- MgCdZn2S4 in P-42m, -2% biaxial strain in the (001) plane: PBEsol+D3(BJ) volume per atom 20 A^3/atom
- VTiSi in No. 129: WC volume per atom 14 A^3/atom
- alpha-cristobalite SiO₂, (001) biaxial strain, ε_∥ = +1%, ε_⊥ = 0: mTASK calculated E_g (direct) 9.303 eV; vs measured: unstrained SiO2 (P42/mnm): optical gap 8.75 eV (single crystal, 290 K, optical absorption threshold)
- SnSi₅C₆ in No. 115: PET-OMat-S (machine-learned potential) volume per atom 11 A^3/atom
- ZrTiPd in No. 129, -0.8% equibiaxial strain in (001): r2SCAN meta-GGA lattice parameter a 3.169 Å, length of lattice vector c 10.71 Å, volumetric mass density 7.579 g/cm^3, mean nearest-neighbour distance 2.782 Å, shortest bond length from Zr to its first coordination sphere 2.933 Å, d_max from Zr to its first coordination shell 3.410 Å
- Ba₂SrCdS₄ in No. 10: r2SCAN+SOC formation energy from the elements -2.0 eV per atom
- WTeCl₄ in No. 2: rVV10 bulk modulus K 14 GPa
- Sn₈CSi in No. 82: GGA-PBEsol calculated band gap E_g 0.0 eV
- K₂Mg₃GeP₄ in No. 21: PET-MAD-S 1.6 (machine-learned potential) Voigt–Reuss–Hill shear modulus 14.89 GPa, aggregate Young's modulus Y (VRH) 37.47 GPa, highest Gamma-point phonon wavenumber of the calculated cell 381.0 cm⁻¹, Poisson's ratio ν_H in the Hill approximation 0.258, longitudinal acoustic velocity (polycrystalline average) 4.421 km s⁻¹, polycrystalline transverse sound velocity 2.524 km s⁻¹
- LaCuSnS₃ in No. 11: SevenNet-l3i5 (machine-learned potential) (remark: doubtful: it relaxed to a cell whose proportions differ from the given one's by over 8%) volume per atom 24 A^3/atom
- Y3Co2Ga in P4/mmm: DFT-LDA (remark: doubtful) net magnetic moment μ 0.1 μB per atom
- YZrCu₂Ge₂ in No. 187: optB88-vdW volume per atom 18 A^3/atom